When CuAu2Sc3 in P-3m1, No. 164 is calculated with DFT (LDA) (remark: doubtful: it includes the strain energy of another functional's geometry), the formation energy is -0.67 eV/atom.
When the (110) surface of HfRhCuZn in F-43m (10.9 Å film) is calculated with DFT-r2SCAN, the mean distance to the nearest neighbour is 2.633 Å, the distance between the film's outermost nuclei is 8.783 Å and the shortest distance between two atoms is 2.577 Å.
When the (10-10) surface of NiScLaP2 in P63mc, No. 186 (13.8 Å thick layer) is calculated with DFT-HSE06, the density of states within about 0.2 eV of the Fermi level is 0.234 states/eV per atom.
When the (11-20) surface of AlGa3N4 in R3m, No. 160 (7.9 Å thick layer) is calculated with DFT-HSE06, the calculated smallest direct gap is 2.926 eV. In the lab, AlGa3N4 (alloy, P63mc) shows a band gap of 3.95 eV (film, 106 nm, 300 K, spectroscopic ellipsometry).
We ran PET-MAD-S 1.6 (machine-learned potential) on the (110) surface of AgAl3 in P4/nmm (10.2 Å film) and found that its surface energy is 1.13 J/m2.
When ZnPt2Rh in I4/mmm, No. 139 is calculated with DFT-r2SCAN, the lattice constant a is 3.879 Å, the lattice constant c is 7.702 Å, the density is 16.00 g/cm³, the mean distance to the nearest neighbour is 2.733 Å and the shortest distance between two atoms is 2.733 Å.
We ran DFT-HSE06 on the (001) surface of HfTiGe in I4/mmm (7.4 Å film) (remark: doubtful: it includes the strain energy of another functional's geometry) and found that its surface energy is 1.89 J/m2.
When the (001) surface of Fe4HfGe6 in I-42m, No. 121 (13.0 Å thick layer) is calculated with HISS, the calculated band gap is 0.62 eV.
We ran PET-OMAD-S (machine-learned potential) on lead-site silver (AgPb) (site 2 of 3) in SnCdPb3Te5 in Cm, No. 8 (substitution level 1/9) and found that its substitution energy is 0.96 eV.
We ran DFT-r2SCAN on Pd substituting for Si in BaSi2 in P6/mmm (1 in 24) and found that its density of states within about 0.4 eV of the Fermi level is 0.437 states/eV per atom.
When Ga6HgCd2Hf3 in C2/m, No. 12 is calculated with DFT-r2SCAN, the formation energy is -0.26 eV/atom.
We ran revPBE0 on SiBiTe3 in P-31m, No. 162 and found that its calculated band gap is 1.88 eV. When SiBiTe3 (R-3) is measured, the band gap is 0.25 eV (infrared absorption edge).